## BaSrHfZrO6 (Pmmm, No. 47)
DFT-PBE results
formation energy: -3.33 eV per atom

## YPaO4 (I41/amd), +4.5% biaxial strain in the (001) plane
DFT-PBEsol results
cell volume per atom: 13.5 A^3/atom

## ZrSnSSe3 (P3m1), -2.4% biaxial strain in the (0001) plane
SevenNet-l3i5+D3(BJ) (machine-learned potential) results
E_strained − E_unstrained: 11.54 meV/atom
mean in-plane stress σ∥ (positive = tensile): -3.224 GPa

## Sr3HfSnO7 (strontium hafnium tin oxide) (I4mm, No. 107), +2.25% (001) biaxial strain
DFT-PBEsol results
strain along the (001) plane normal: -1.265 %

## hexagonal CdTe (P6_3mc, No. 186)
PBE+D3 results
cell volume per atom: 34.4 A^3/atom
observed: CdTe (F-43m): volume = 34.01 Å³/atom (diffraction)

## Ta3CN2 (Imm2, No. 44), +1% (001) biaxial strain
MACE-MPA-0 (machine-learned potential) results
E_strained − E_unstrained: 2.740 meV/atom
mean in-plane stress σ∥ (positive = tensile): 3.825 GPa

## PtCuAl2 (P4mm)
DFT (LDA) results
near-Fermi-level density of states (DOS, window half-width ≈ 0.2 eV): 0.330 states/eV per atom
Fermi-surface average of vF: 8.046 10⁵ m/s

## MgAg intermetallic (P3m1, No. 156)
EAM (force field) results
remark: without LO-TO splitting
highest Γ-point phonon frequency: 250 cm^-1

## SiGe7 (Pmm2, No. 25), +1% equibiaxial strain in (001), other strain components zero
GFN1-xTB (tight binding) results
E_strained − E_unstrained: 2.151 meV/atom
mean in-plane stress σ∥ (positive = tensile): 1.478 GPa

## YPdSb (yttrium palladium antimonide) (F-43m, No. 216), fixed YNiSb cell
DFT-PBEsol results
bulk modulus B: 163 GPa

## BN (Fmm2, No. 42), +1.5% (010) biaxial strain
rev-vdW-DF2 results
theoretical band gap: 3.27 eV
observed: unstrained BN (hexagonal, P63/mmc): band gap = 6.0 eV (direct)

## Ag2NiSn (Pmn21), -0.8% biaxial strain in the (010) plane
DFT-PBEsol results
near-Fermi-level density of states (DOS, window half-width ≈ 0.2 eV): 0.468 states/eV per atom
E_strained − E_unstrained: 0.807 meV/atom
mean in-plane stress σ∥ (positive = tensile): -0.911 GPa

## Fe3CoNi2 (P4/mmm), +1% biaxial strain in the (001) plane
DFT-PBE results
a-axis length: 2.542 Å
lattice constant c: 10.57 Å
ρ_calc: 8.354 g/cm3
⟨dNN⟩: 2.515 Å
minimum first-shell coordination distance d_min of Ni: 2.520 Å
maximum distance from Ni to its first-shell neighbors: 2.542 Å

## CdHgTe2 (P-4m2), +2% biaxial strain in the (100) plane
DFT-PBE results
min. optical phonon freq. at Γ (imag. as negative): 19.81 cm^-1

## TiMo3 intermetallic (R-3m, No. 166)
DFT-PBEsol results
ρ_calc: 9.124 g/cm3
⟨dNN⟩: 2.691 Å
a-axis length: 8.763 Å
lattice constant c: 2.757 Å
average of the 8 shortest interatomic distances from the Ti site: 2.708 Å

## Zn4SSeTe2 (Amm2)
PET-MAD-S 1.6+D3(BJ) (machine-learned potential) results
remark: without LO-TO splitting
highest Γ-point phonon frequency: 279 cm^-1

## NiAl intermetallic (R-3m, No. 166), +1.6% (0001) biaxial strain
DFT-r2SCAN results
cell volume per atom: 12.5 A^3/atom
observed: unstrained NiAl (Pm-3m): volume = 11.96 Å³/atom (diffraction)

## HfReS2Se2 (P-6m2, No. 187), +2.4% (0001) biaxial strain
rev-vdW-DF2 results
strain along the (0001) plane normal: -0.715 %

## beta-CoAl, at 6 GPa
revPBE results
cell volume per atom: 11.4 A^3/atom

## Sr2HfTiO6 (strontium hafnium titanium oxide) (P4/mbm, No. 127)
rSCAN results
remark: doubtful
hole conductivity effective mass (directional harmonic mean): 1.713 m₀

## InGaAl5As7 (indium gallium aluminum arsenide) (Cm, No. 8), ε_[010] = +1%, uniaxial
DFT-PBE results
conduction-band effective mass: 0.07 m₀

## 4H-Ge, -1% (0001) biaxial strain
GFN1-xTB (tight binding) results
remark: without LO-TO splitting
highest Γ-point phonon frequency: 238 cm^-1
observed: unstrained Ge (diamond, Fd-3m): highest zone-centre phonon = 300.7 cm⁻¹ (single crystal, 298 K, Raman scattering)

## orthorhombic W2C, ε_[001] = +1.6%, uniaxial
DFT-PBEsol results
remark: without LO-TO splitting
highest Γ-point phonon frequency: 737 cm^-1

## BaSrHf2O6 (P4/mmm), +2% uniaxial strain along [001]
AM05 results
conduction-band effective mass: 0.47 m₀

## YScSi2O7 (C2, No. 5), ε_[100] = -1%, uniaxial
DFT-PBEsol results
a-axis length: 6.623 Å
cell parameter along the b axis: 8.704 Å
lattice constant c: 4.714 Å
ρ_calc: 3.769 g/cm3
⟨dNN⟩: 1.729 Å
minimum first-shell coordination distance d_min of Sc: 2.090 Å

## InB2N3 (Cm, No. 8)
HSE03 results
theoretical smallest valence-to-conduction band gap at the same k-point: 3.456 eV

## 10H-SiC (P3m1, No. 156), ε_[1-100] = +1.2%, uniaxial
GFN1-xTB (tight binding) results
conduction-band effective mass: 0.61 m₀
observed: unstrained SiC (alpha, wurtzite, P63mc): electron mass = 0.6 m_e (300 K)

## delta-TiN, -1.5% (001) biaxial strain
GFN1-xTB (tight binding) results
cell volume per atom: 9.0 A^3/atom
observed: unstrained TiN (Fm-3m): volume = 9.49 Å³/atom (diffraction)

## PbGe2C (P3m1, No. 156)
DFT (LDA) results
near-Fermi-level density of states (DOS, window half-width ≈ 0.2 eV): 0.469 states/eV per atom

## TaW3C2 (P63/mmc), -0.75% biaxial strain in the (10-10) plane
PET-OMat-S (machine-learned potential) results
E_strained − E_unstrained: 1.633 meV/atom
mean in-plane stress σ∥ (positive = tensile): -2.805 GPa

## FePd2 intermetallic (P-3m1, No. 164)
MS2 results
total magnetic moment per atom: 1.25 μB per atom

## Al2SiO5 (Cmcm, No. 63)
DFT-r2SCAN results
formation energy: -3.15 eV per atom
observed: Al2SiO5 (sillimanite, Pnma): formation enthalpy = -2585.8 kJ/mol (298.15 K)